Calculated properties

Calculations on the (11-20) surface of Sr2Ag2PBi (space group P3m1, No. 156) (thickness t = 9.3 Å) with N12 (remark: doubtful: it includes the strain energy of another functional's geometry) yield a surface energy of 0.43 J/m².
Calculations on the point defect S_Sb (site 3 of 3) in Ga7AsSb6 (space group Imm2, No. 44) (1 out of 12) with HSE06 yield a calculated widest gap near the Fermi level of 0.277 eV and a calculated gap between filled and empty levels of 0.000 eV.
With r2SCAN+rVV10, we obtain for a neutral Ni-on-Cu antisite (site 2 of 3) in Ni4Cu3Al (space group Pmm2) (32-atom cell) a density of states within about 0.4 eV of the Fermi level of 0.809 states/eV per atom.
Calculations on a neutral Al-on-C antisite (site 1 of 3) in HfTi5AlC3 (space group R3m) (40-atom cell, from the pure elements) with SOGGA11 (remark: doubtful: it includes the strain energy of another functional's geometry) yield a defect formation energy of 6.33 eV.
With PBEsol, we obtain for the neutral point defect Va_Ni (site 2 of 5) in CrNi14Cu (space group P4/mmm, No. 123) (cell size N_atoms = 32) a mean outward shift of the defect site's first shell of neighbours of -0.024 Å and a largest shift of a host atom of 0.037 Å.
Calculations on the point defect I_Br (4-fold site) in CsLi2Br3 (space group P-4m2, No. 115) (1 out of 24) with r2SCAN+rVV10 yield a substitution energy of 0.67 eV.
With HSE06, we obtain for the (100) surface of La2Al2Ge (space group Cmcm, No. 63) (thickness t = 8.2 Å) (remark: doubtful: it includes the strain energy of another functional's geometry) a surface energy of 1.06 J/m².
Calculations on a neutral Al-on-Zn antisite (site 1 of 3) in Sr2Zn4AlGe3 (space group P-4m2) (30-atom cell) with r2SCAN+SOC yield a density of states within about 0.4 eV of the Fermi level of 0.202 states/eV per atom.
With r2SCAN, we obtain for In3Al2NP4 (space group Cm, No. 8) a lattice constant a of 12.98 Å, a lattice constant b of 3.928 Å and a lattice constant c of 9.494 Å.
Calculations on the (11-20) surface of FeCo3Pd2 (space group P3m1, No. 156) (thickness t = 7.8 Å) with r2SCAN yield a net moment of 1.57 μB per atom.
Calculations on Rb2TeSeS4 (space group P1, No. 1) with MACE-MPA-0 (machine-learned potential) yield an elastic Debye temperature of 113.1 K.
Calculations on the point defect Ag_Ta (11-fold site) in pentatantalum trisilicide (space group Fmmm, No. 69) (1 out of 20) with r2SCAN+rVV10+SOC yield a density of states within about 0.4 eV of the Fermi level of 0.314 states/eV per atom.
With rVV10, we obtain for HgS (space group C2) a bulk modulus of 25 GPa. Measurements on HgS (P3221) find a bulk modulus of 19.4 GPa (powder, high-pressure X-ray diffraction to 20 GPa).
Calculations on AgPtAu2Al4 (space group P21, No. 4) with PET-OMat-S (machine-learned potential) yield a bulk modulus of 105 GPa.
With TASK, we obtain for NaLi2Lu3Rh3Sb3 (space group Imm2, No. 44) a calculated band gap of 0.81 eV.
With PBEsol, we obtain for the (11-20) surface of CsInVCl6 (space group P312, No. 149) (thickness t = 13.0 Å) (remark: not the ground state) an ionization potential of 4.32 eV.
Calculations on the (100) surface of CeCoGe (space group P4/nmm, No. 129) (thickness t = 4.1 Å) with PBEsol yield a work function of 2.94 eV.
With SOGGA, we obtain for the (110) surface of Ti2Ni2AlBi (space group I-42d, No. 122) (thickness t = 8.3 Å) a work function of 4.05 eV.
Calculations on the point defect Se_O (5-fold site) in Ba2SrWO6 (space group C2/m, No. 12) (1 out of 24) with MS1 (remark: doubtful: it includes the strain energy of another functional's geometry) yield a substitution energy of 3.63 eV.
With r2SCAN+SOC, we obtain for the neutral point defect Va_Au in AuAl (space group P4/nmm, No. 129) (cell size N_atoms = 32) a density of states within about 0.4 eV of the Fermi level of 0.250 states/eV per atom.
With r2SCAN, we obtain for the (001) surface of Zr2Ta3C5 (space group I4/mmm, No. 139) (thickness t = 11.3 Å) a mean distance to the nearest neighbour of 2.214 Å, a distance between the film's outermost nuclei of 8.907 Å and a shortest distance between two atoms of 2.190 Å.
With r2SCAN, we obtain for the (100) surface of HoCo2Si2 (space group I4/mmm, No. 139) (thickness t = 3.8 Å) a density of states within about 0.2 eV of the Fermi level of 0.774 states/eV per atom, a spin polarisation near the Fermi level of -20.19 % and a largest spin moment on one atom of 3.831 μB.
With r2SCAN, we obtain for the neutral point defect Va_N (site 1 of 2) in Al2NP (space group P3m1, No. 156) (cell size N_atoms = 32) a largest spin moment on one atom of 0.051 μB.
With r2SCAN, we obtain for Cd2Be4Se5S (space group P1, No. 1) an energy of formation of -0.86 eV per atom.